Calculations on S2SnTa (P6_3/mmc) (-1% (0001) biaxial strain) with PBEsol yield a volume of 20.0 Å³ per atom. Measurements on unstrained S2SnTa (P63/mmc) find a volume of 20.49 Å³/atom (diffraction).

Calculations on Ba2SbTaO6 (P4/mmm) with r²SCAN yield a volume of 15.1 Å³ per atom.

With PBE, we obtain for CoMgO3 (R-3) a volume of 9.6 Å³ per atom.

Calculations on Cu2InGaTe4 (I-4) (+3% uniaxial strain along [001]) with PBEsol yield a volume of 28.3 Å³ per atom.